First-principles data

Compound & Space group & Case & Method & Remark & Result & experiment \\
\hline
BN & - & (110) film, about 9 Å thick, with Al for the outermost B & HSE06@PBE & - & theoretical band gap 1.41 eV & - \\
wurtzite SiGe & P63mc & (11-20) surface, 5.9 Å film, hydrogen-capped & HSE06@PBE & - & theoretical band gap 2.85 eV & Si0.5Ge0.5 (alloy, amorphous): optical gap 1.43 eV (film, hydrogenated a-Si,Ge:H, about 50 at.% Ge, magnetron sputtered, Tauc plot) \\
trigonal Li2FCl & P3m1, no. 156 & - & DFT-PBE & - & volume 15.5 Å³ per atom & - \\
rhombohedral ordered KCl0.5Br0.5 & R-3m, no. 166 & (10-10) facet, 7.6 Å film & DFT (LDA) & - & mean distance to the nearest neighbour 2.942 Å; distance between the film's outermost nuclei 7.570 Å; shortest distance between two atoms 2.827 Å & - \\
MgZnO2 & R-3m & neutral O vacancy, 64-atom cell & PBEsol+D3(BJ) & - & theoretical widest gap near the Fermi level 1.829 eV; theoretical gap between filled and empty levels 1.829 eV & MgZnO2 (alloy, P63mc): band gap 4.5 eV (film) \\
Sn2SSe3 & Pc & - & rev-vdW-DF2 & - & mean electron effective mass 0.30 electron masses & - \\
monoclinic Y2Bi2Se3Te3 & Cm, no. 8 & freestanding sheet, 2 layers & r²SCAN+rVV10 & doubtful & electron affinity 3.62 eV & - \\
rhombohedral bismuth telluride & R-3m, no. 166 & freestanding sheet, 1 layer & PBE+D3(BJ) & - & electron affinity 4.29 eV & Bi2Te3 (R-3m): electron affinity 5.2 eV \\
6R-tantalum diselenide & - & freestanding sheet, 4 layers & PBE+D3(BJ) & - & density of states within about 0.2 eV of the Fermi level 0.645 states/eV per atom & - \\
monoclinic potassium tetrachloroferrate(III) & P21/c, no. 14 & V_Cl× (site 2 of 4), 24-atom cell, from the pure elements & DFT-PBEsol & - & formation energy 1.31 eV & - \\
monoclinic Bi3Sb & Cm, no. 8 & (010) facet, 9.1 Å film & DFT-PBE & - & mean distance to the nearest neighbour 3.024 Å; distance between the film's outermost nuclei 7.300 Å; shortest distance between two atoms 2.990 Å & - \\
monoclinic Al6P4SbAs & Cm, no. 8 & - & PET-MAD-S 1.6 (machine-learned potential) & - & volume 22.3 Å³ per atom & - \\
tetragonal NaAgPdH4 & I-4m2, no. 119 & - & HSE06@PBE & - & theoretical band gap 0.95 eV & - \\
LiCu2VS4 & P-42m & - & DFT-PBEsol & doubtful: the cell and its end members may not have kept one structure & energy of mixing from Cu3VS4 and Li3VS4 in the P-43m structure -5.483 meV/atom & - \\
rhombohedral indium(III) telluride & R-3m, no. 166 & - & PBE+D3(BJ) & - & density of states within about 0.2 eV of the Fermi level 0.275 states/eV per atom & - \\
trigonal In5GaPAs5 & P3m1, no. 156 & V_As× (site 3 of 5), 36-atom cell & DFT-PBEsol & doubtful: the moment doesn't fit the electron count, so bands are partly filled on this k-mesh & net spin moment of the cell 0.625 μB; largest spin moment on one atom 0.056 μB & - \\
SnGe2SeTe2 & P3m1 & As substituting for Te (3-fold site), 1 in 8 & MACE-MPA-0 (machine-learned potential) & - & substitution energy 0.56 eV & - \\
trigonal Cd5HgS3Te3 & P3m1, no. 156 & P_Te (site 2 of 3), 1 in 9 & DFT-r2SCAN & - & lattice constant a 4.357 Å; lattice constant c 21.64 Å; mean distance from the doped site to its 4 nearest neighbours 2.490 Å; change in volume per atom -2.105 % & - \\
β-Ge3N4 & P63/m & (0001) surface, 6.2 Å film & DFT (LDA) & - & electron affinity 5.35 eV & - \\
tetragonal ordered Hf0.75Zr0.25O2 & I-42m, no. 121 & V_Hf× (site 1 of 2), 24-atom cell & TPSS & - & theoretical widest gap near the Fermi level 3.751 eV; theoretical gap between filled and empty levels 0.000 eV & - \\
orthorhombic Cd3CoSe2S2 & Amm2, no. 38 & - & DFT-PBE & - & formation energy -0.44 eV per atom & - \\
rhombohedral bismuth ferrite & - & Co_Fe, 1 in 6 & r²SCAN+rVV10 & doubtful: it includes the strain energy of another functional's geometry & substitution energy 1.54 eV & - \\
orthorhombic ThFe2CSi & Cmcm, no. 63 & Th_Fe×, 30-atom cell & DFT-r2SCAN & - & density of states within about 0.4 eV of the Fermi level 0.603 states/eV per atom & - \\
tetragonal Ru2Co3Si5 & P4/mmm, no. 123 & (110) facet, 8.1 Å film & DFT-PBEsol & - & mean distance to the nearest neighbour 2.342 Å; distance between the film's outermost nuclei 6.226 Å; shortest distance between two atoms 2.244 Å & - \\
trigonal SrCd2PSb & P3m1, no. 156 & - & MACE-MPA-0 (machine-learned potential) & - & elastic constant C44 21.25 GPa & - \\
monoclinic InGaO3 & - & (001) facet, 11.8 Å film & rev-vdW-DF2 & - & electron affinity 6.22 eV & - \\
ScInN2 & P4/mmm & (110) surface, 9.1 Å film & DFT-HSE06 & - & ionization potential 4.18 eV & - \\
cubic Sr2ZrTiO6 & Fm-3m, no. 225 & - & DFT (LDA) & - & highest zone-centre vibration of the computed cell 869.5 cm⁻¹ & - \\
SrCo2P2 & I4/mmm & (101) surface, 3.5 Å film & DFT-PBEsol & doubtful & density of states within about 0.2 eV of the Fermi level 0.710 states/eV per atom; spin polarisation near the Fermi level -36.53 % & - \\
trigonal zirconium ditelluride & P-3m1, no. 164 & - & PET-OMat-S (machine-learned potential) & doubtful: it includes the strain energy of another functional's geometry & formation energy -0.87 eV per atom & formation enthalpy -294.1 kJ/mol, or -1.016 eV/atom (powder, 298.15 K, fluorine combustion calorimetry) \\
rutile magnesium fluoride & P42/mnm, no. 136 & (110) facet, 6.5 Å film & HSE06@PBE & - & theoretical band gap 8.30 eV & bulk MgF2 (P42/mnm): band gap 12.2 eV \\
Na3BSeS2 & C2/c & - & DFT-PBEsol & - & mean electron effective mass 1.18 electron masses & - \\